With r2SCAN+rVV10, we obtain for the (401̄) surface plane of monoclinic PtV₂Se₆ (C2/m) a surface energy of 0.30 J/m^2.
With r²SCAN, we obtain for the (110) surface of CsSnBi (Cmc21) a surface energy of 0.13 J/m^2.
With r2SCAN+U, we obtain for orthorhombic LaCu₂O₄ (Pmmm) a K0 of 122 GPa.
Calculations on K2(NO3)(N3) (Pca21) with HSE06 yield a theoretical smallest direct gap of 3.33 eV.
With r2SCAN+U, we obtain for triclinic Li₂Mn₂OF₆ (P1̄) a V/N of 10.7 Å3/atom.
Calculations on the (001) surface of Mg2Cu2SnGe (P-4m2) with r2SCAN+rVV10 yield a surface energy of 1.25 J/m^2.
With r2SCAN+rVV10, we obtain for InSb2S4Cl (C2/m) a G of 8 GPa and a modulus of elasticity in tension of 22 GPa.
Calculations on triclinic Li₁₁Ni₅Ge₄O₁₇F₃ (P1̄) with r²SCAN yield a G of 92 GPa and a modulus of elasticity in tension of 225 GPa.
When MoO3 (Pnma) is measured, the volume is 12.69 Å³/atom (diffraction). With r2SCAN+rVV10, we obtain for epsilon-MoO₃ a V/N of 12.3 Å3/atom.
Calculations on rhombohedral BeTi(BO₃)₂ (R3̄) with r²SCAN yield an E_form of -2.69 eV per atom.
With r²SCAN, we obtain for the (112) surface plane of tetragonal YMnCo₄ (I4̄m2) a WF of 3.58 eV.
With isotropic Eliashberg theory in r2SCAN, we obtain for tetragonal AgO (P4₂/mmc) (spin-orbit: if heavy) an isotropic Eliashberg Tc of 11.6 K.
Experimentally, PbMoO4 (I41/a) has a density of 6.95 g/cm³ (X-ray density). With r2SCAN+U, we obtain for monoclinic PbMoO₄ (P2₁/c) a density of 7.27 g/cc and an E_hull (compound itself excluded from the hull) of 53 meV atom⁻¹.
Calculations on tetragonal YNi₄P₂ (P4₂/mnm) with r²SCAN yield an E_form of -0.86 eV per atom.
Calculations on trigonal LaScNb₆O₁₂ (P3̄1m) with r2SCANh yield a magnetization M of 0.00 μB/atom.
Calculations on hexagonal Sc₂MoC₂N (P6₃/mmc) with r²SCAN yield a K0 of 242 GPa.
Calculations on rhombohedral Be₂(NH₃)B₂N₂F₄ (R3) with HSE06 yield a p-type Fermi surface complexity factor calculated with the HSE06 hybrid functional of 4.4, a HSE06 hole effective mass along the lightest direction of 0.64 m_e, a smallest HSE06 direct gap between the top two valence bands near the band edge of 2.59 eV, an assured valence-band Fermi surface complexity factor Nv*K* from HSE06 of 4.4 and an assured hole density-of-states effective mass (HSE06) of 2.58 m_e.
Calculations on trigonal PtHf₅Zr₆S₂₄ (P3̄1m) with HSE06+D3 yield a magnetization M of 0.00 μB/atom.
Calculations on tetragonal Pb₄MgSeS₄ (I4/m) with r2SCAN+rVV10 yield a density of 6.99 g/cc, an E_hull (compound itself excluded from the hull) of 49 meV atom⁻¹ and a cohesive energy of 3.75 eV per atom.
With r²SCAN, we obtain for tetragonal Zn₄SnP₄ (P4̄m2) a density of 4.62 g/cc, an E_hull (compound itself excluded from the hull) of 30 meV atom⁻¹ and a cohesive energy of 2.76 eV per atom.
Calculations on the (11̄0) surface plane of triclinic MnTiGeO₅ (P1̄) with r2SCAN+U yield a surface energy of 0.91 J/m^2.
With r²SCAN, we obtain for orthorhombic GdBiCr₂O₆ (Pmn2₁) a V/N of 11.4 Å3/atom.
With r2SCAN+rVV10, we obtain for orthorhombic Ag₃AuGa₄Te₈ (P222₁) a density of 6.30 g/cc, an E_hull (compound itself excluded from the hull) of 10 meV atom⁻¹ and a cohesive energy of 3.12 eV per atom.
With HSE06, we obtain for Na4Li(CN2)2(N3) (I4/mmm) a theoretical electronic band gap of 4.23 eV.
With r²SCAN, we obtain for vaterite-type GdBO₃ (C2/c) (temperature: 300) a Γ_4ph/Γ_total of heat-carrying phonons at 300 K (r2SCAN, BTE) of 4.6 % and a MFP below which phonons contribute 50% of κ_lat at 300 K (r²SCAN, BTE) of 91.5 nm.
With r2SCAN+rVV10, we obtain for Sr3La2Ge2S4 (R-3m) a width of the hyperbolic energy window of 0.24 eV, a C* value in CIELAB colour space of 15, a perceptual lightness L* of 59, a colour coordinate a* of 6, a b* color value (+ yellow, − blue) of 14 and a smallest eigenvalue of the plasma frequency tensor of 0.08 eV.
Calculations on tetragonal TiV₆O₈ (I4̄2m) with r2SCAN+U yield a largest atomic magnetic moment of 2.17 μB, a net magnetization of 0.00 T and a magnetic energy difference ΔE = E_other − EFM (lowest-energy other order) of -269 meV per magnetic atom.
With r2SCAN+rVV10, we obtain for monoclinic Ag₂MgGeTe₄ (Pc) a K0 of 43 GPa.
With r²SCAN, we obtain for monoclinic CsRbZrTe₃ (P2₁/c) (temperature: 300) a κL,c(300 K) from DFT (r2SCAN) + phonon BTE of 0.77 W m-1 K-1.
With PBEsol, we obtain for the (131) surface plane of orthorhombic ScCuBe₄ (Cmmm) a WF of 4.30 eV.
Calculations on trigonal Mg₅Ni₈O₁₃ (P3) with r2SCAN+U yield a density of 5.55 g/cc and an E_hull (compound itself excluded from the hull) of 7 meV atom⁻¹.
Calculations on orthorhombic Cs₂HgSnTe₄ (Fddd) with DD-r2SCANH with spin-orbit coupling yield a DD-r²SCANH direct–fundamental gap difference Eg,dir − Eg of 0.00 eV.